Calculated properties

Q: What does PBEsol give for hexagonal NbB2 ((11-20) biaxial strain, ε = -1%)?
A: The lattice constant a is 3.077 Å, the lattice constant c is 3.255 Å, the density is 7.073 g/cm³, the mean distance to the nearest neighbour is 1.981 Å, the shortest distance from Nb to its first shell of neighbours is 2.404 Å and the longest distance from Nb to its first shell of neighbours is 2.419 Å.
Experimentally, unstrained NbB2 (hexagonal, P6/mmm) has a density of 7000 kg/m³. Experimentally, unstrained NbB2 (ε, hexagonal, P6/mmm) has a = 3.089, c = 3.303 Å.

Task: estimate the r²SCAN result for infinite-layer CaCuO2 (P = 5 GPa) (remark: without LO-TO splitting).
Answer: highest zone-center phonon frequency 631 cm-1
In the lab, CaCuO2 (infinite-layer, P4/mmm) shows a highest zone-centre phonon of 573 cm⁻¹ (film, 300 K, infrared reflectivity).

Q: What does SevenNet-0 (machine-learned potential) give for TaRu2Al [#123]?
A: The formation energy is -0.64 eV/atom.

Q: What does PET-OMAD-S (machine-learned potential) give for C15 ScAl2 [#227]?
A: The volume is 17.8 Å³/atom.

Q: What does LDA give for Ti2CGe MAX phase [#194]?
A: The formation energy is -0.92 eV/atom.

Task: estimate the rev-vdW-DF2 result for Cd2SSe [#115].
Answer: volume 27.7 Å³/atom

Task: estimate the PBEsol+D3 result for InAl2P2As [#119].
Answer: volume 22.8 Å³/atom

Q: What does PBEsol give for alpha-rhombohedral B?
A: The calculated band gap is 1.33 eV.
As measured, B (phase not stated) has a band gap of 1.55 eV (298 K).

Q: What does r²SCAN give for B2 PdCu [#221] (uniaxial strain ε = +1% along [110])?
A: The lowest optical phonon at the zone centre (negative if imaginary) is 209.3 cm⁻¹.

Task: estimate the MACE-MPA-0 (machine-learned potential) result for Au [Fm-3m] (+3% biaxial strain in the (110) plane).
Answer: volume 18.5 Å³/atom
When unstrained Au (Fm-3m) is measured, the volume is 16.88 Å³/atom (293 K, diffraction).

Q: What does PBE give for L12 ScGa3 [Pm-3m] (-1.5% biaxial strain in the (111) plane) (remark: doubtful)?
A: The mean Fermi velocity is 6.204 10⁵ m/s.

Q: What does PBE0@PBE give for rock-salt KCl (P = 2 GPa)?
A: The calculated smallest direct gap is 7.662 eV.
Experimentally, KCl (rock-salt, Fm-3m) at ambient pressure has a band gap of 8.5 eV (approximate).

Q: What does PET-OMAD-S (machine-learned potential) give for Sc3BTl [#221]?
A: The longitudinal speed of sound in a polycrystal is 4.878 km/s, the transverse speed of sound in a polycrystal is 2.891 km/s and the elastic Debye temperature is 352.3 K.

Q: What does r²SCAN give for rock-salt YS (under uniaxial strain of +2% in the [110] direction, other dimensions fixed)?
A: The phonon-limited resistivity at 300 K is 30.6 μΩ cm.

Task: estimate the PBEsol result for B4 ZnO ((0001) in-plane biaxial strain of +2.25%, no out-of-plane cell relaxation).
Answer: hole mass (harmonic mean over directions) 0.382 m_e, energy relative to the unstrained cell 9.661 meV/atom and mean in-plane stress, positive in tension 6.808 GPa
In experiments on unstrained ZnO (wurtzite, P63mc), the hole mass is 0.59 m_e (single value).

Q: What does WC give for NaAlGe [P4/nmm]?
A: The volume is 21.3 Å³/atom.
As measured, it has a volume of 21.46 Å³/atom (diffraction).

Task: estimate the PET-OMat-S (machine-learned potential) result for Ag3Rh [#187].
Answer: bulk modulus 117 GPa

Q: What does PBE give for Ta2GeSi3 [#99]?
A: The volume is 15.2 Å³/atom.

Task: estimate the r²SCAN result for LiAgGe [#194].
Answer: formation energy -0.12 eV/atom

Task: estimate the r²SCAN result for body-centered cubic Rb ((111) biaxial strain, ε = +1.6%).
Answer: phonon-limited resistivity at 300 K 5.8 μΩ cm
When unstrained Rb (bcc, Im-3m) is measured, the resistivity is 12.5 μΩ cm (293.15 K).

Q: What does PBEsol give for layered LiCoO2 ((10-10) biaxial strain, ε = -2%)?
A: The energy relative to the unstrained cell is 6.853 meV/atom.

Q: What does PBEsol give for Ru4GeSi3 [R3]?
A: The bulk modulus is 221 GPa.

Task: estimate the RPBE result for NbTaMo [#107].
Answer: calculated band gap 0.00 eV

Q: What does PBEsol give for GaBPSb [#156] ((0001) biaxial strain, ε = +1.5%) (remark: doubtful)?
A: The strain normal to the (0001) plane is -0.318 %.